DFT results

According to DFT-PBE, KSrSnBiO6 (space group F-43m, no. 216) has an average volume per atom of 15 Å³/atom.
According to MACE-MPA-0 (machine-learned potential), YScTa2Ga4As4 (space group C222) (+2% uniaxial strain along [100]) has an energy difference ΔE with respect to the unstrained lattice of 2.796 meV atom⁻¹ and a longitudinal stress in uniaxial tension (+) or compression (−) of 2.407 GPa.
According to HSE06@PBE, zinc phosphide (Zn3P2) (space group Ia-3, no. 206) has a calculated lowest direct band-gap energy E_dir of 1.037 eV. In experiments on Zn3P2 (tetragonal, P42/nmc), the band gap is 1.5 eV (direct).
At the GW (G0W0@PBE) level, indium(III) phosphide (InP) (biaxially strained by +0.5% in the (001) plane) shows a calculated E_gap of 1.0 eV. Measurements on unstrained InP (F-43m) find a band gap of 1.41 eV.
According to PBE+D3(BJ), In4TeSe2S (space group P3m1, no. 156) (remark: doubtful: the gap is so narrow that the bands may be inverted) has a conduction-band effective mass of 0.06 m_e.
At the DFT (LDA) level, Sc2TiS4Cl2 (space group I4/mmm, no. 139) shows an average volume per atom of 27 Å³/atom.
At the SevenNet-0 (machine-learned potential) level, CaHgOS (space group P63mc) (-0.8% biaxial strain in the (0001) plane) (remark: without LO-TO splitting) shows a highest phonon wavenumber at q = 0 (without LO–TO splitting) of 465 cm^-1.
At the SevenNet-0 (machine-learned potential) level, rhombohedral BFO (space group R3c, no. 161) (biaxially strained by -0.75% in the (0001) plane) shows an average volume per atom of 13 Å³/atom. In the lab, unstrained BiFeO3 (R3c) shows a volume of 12.48 Å³/atom (diffraction).
At the DFT-PBEsol level, Pb4C3Ge (space group P-4m2, no. 115) (under 6 GPa) shows a density of states within about 0.2 eV of the Fermi energy of 0.153 states/eV per atom.
At the DFT-PBEsol level, VPtSi (space group F-43m, no. 216) (at the lattice parameters of VNiSi) shows a density of states within about 0.2 eV of the Fermi energy of 0.712 states/eV per atom, an average electron speed at the Fermi level of 2.304 10⁵ m/s, a DOS spin polarization near E_F of 44.36 % and a max. atomic spin moment m_s of 0.771 Bohr magnetons.
According to GFN1-xTB (tight binding), GaAl2BAs4 (space group Cm, no. 8) (+1.6% axial strain in the [100] direction) has an energy difference ΔE with respect to the unstrained lattice of 1.495 meV atom⁻¹ and a longitudinal stress in uniaxial tension (+) or compression (−) of 1.509 GPa.
At the DFT (LDA) level, ScTi6Ta (space group P-6m2) shows a ΔE_f of 0.1 eV atom⁻¹.
According to GLLB-SC, PZT 50/50 (Pb2ZrTiO6) (space group P4mm, no. 99) (biaxially strained by -3% in the (100) plane) has a m_h* (harmonic average over directions) of 0.603 m_e.
According to PET-OMat-S (machine-learned potential), LuGa3Te4 (space group I422, no. 97) has an average volume per atom of 26 Å³/atom.
According to DFT-HSE06, CaAl2Si2-type BaCd2As2 (space group P-3m1, no. 164) has a calculated E_gap of 0.9 eV. When BaCd2As2 (P-3m1) is measured, the band gap is 0.73 eV (powder, photoluminescence).
At the DFT-PBEsol level, CdZn4S5 (space group R3m, no. 160) (uniaxially strained by +2% along [0001], zero transverse strain) shows a conduction-band effective mass of 0.15 m_e.
According to DFT-r2SCAN, Nb2MnCo3 (space group P63/mmc) has a density of states within about 0.4 eV of the Fermi energy of 1.223 states/eV per atom, a DOS spin polarization near E_F of -1.35 % and a max. atomic spin moment m_s of 2.806 Bohr magnetons.
According to MACE-MPA-0 (machine-learned potential), AgAuSn6Bi2 (space group C2, no. 5) has an average volume per atom of 27 Å³/atom.
According to DFT (LDA), β-In2Se3 (space group R-3m) has a ΔE_f of -0.5 eV atom⁻¹. Measurements on In2Se3 (phase not stated) find a formation enthalpy of -82 kcal/mol (298 K).
At the PET-MAD-S 1.6 (machine-learned potential) level, hafnium mononitride (HfN) (space group F-43m, no. 216) shows an average volume per atom of 15 Å³/atom. Experimentally, HfN (Fm-3m) has a volume of 11.53 Å³/atom (diffraction).
According to DFT-PBE, AuAlO3 (space group C2/c, no. 15) has a mass density of 7.562 g/cm3, a nearest-neighbor distance averaged over all atoms of 1.945 Å, a lattice parameter along the a axis of 4.001 Å, a unit-cell parameter b of 10.49 Å, a lattice constant c of 5.865 Å and a conventional unit cell angle β of 104.0 °.
According to DFT-r2SCAN, Li2BaTa2O7 (space group I4/mmm) (+1.5% uniaxial strain along [110]) has a lattice parameter along the a axis of 4.014 Å, a lattice constant c of 17.99 Å, a mass density of 7.163 g/cm3, a nearest-neighbor distance averaged over all atoms of 2.049 Å, a minimum first-shell distance around Ta of 1.861 Å and a distance from tantalum to the furthest atom in its first coordination sphere of 2.149 Å.
According to MACE-MPA-0 (machine-learned potential), PtCuAl2 (space group P2/m, no. 10) has a ΔE_f of -0.5 eV atom⁻¹.
According to DFT-PBE, CdPbSSe (space group P3m1, no. 156) has a calculated E_gap of 1.1 eV.
According to GFN1-xTB (tight binding), B2NP (space group P-6m2, no. 187) (remark: without LO-TO splitting) has a highest phonon wavenumber at q = 0 (without LO–TO splitting) of 1363 cm^-1.
According to PET-OMAD-S+D3(BJ) (machine-learned potential), InAlSb2 (space group R3m, no. 160) has a ΔE_f of 0.0 eV atom⁻¹.
According to HSE06@PBE, rutile hafnia (space group P4_2/mnm, no. 136) (uniaxially strained by +3% along [110], zero transverse strain) has a calculated E_gap of 5.7 eV. Measurements on unstrained HfO2 (monoclinic, P21/c) find a band gap of 5.54 eV (single crystal, optical measurement quoted from earlier work).
At the PET-MAD-S 1.6 (machine-learned potential) level, tetragonal tungsten(VI) oxide (space group P4/ncc, no. 130) (remark: without LO-TO splitting) shows a highest phonon wavenumber at q = 0 (without LO–TO splitting) of 1026 cm^-1.
According to DFT-PBE, Ta2Nb2CN3 (space group Cm, no. 8) (-1.5% axial strain in the [100] direction) has a density of states within about 0.2 eV of the Fermi energy of 0.336 states/eV per atom, an energy difference ΔE with respect to the unstrained lattice of 2.505 meV atom⁻¹ and a longitudinal stress in uniaxial tension (+) or compression (−) of -4.679 GPa.
According to revPBE, Mo2V2S7Se (space group Pm) has a net spin moment of 0.1 Bohr magnetons per atom.
At the DFT-r2SCAN level, D8m pentamolybdenum trisilicide shows a ΔE_f of -0.4 eV atom⁻¹. As measured, Mo5Si3 (I4/mcm) has a formation enthalpy of -310.2 kJ/mol (298 K).
At the DFT-r2SCAN level, fluorite-type CoSi2 (space group Fm-3m) (+2.4% biaxial strain in the (001) plane) shows a calculated E_gap of 0.0 eV.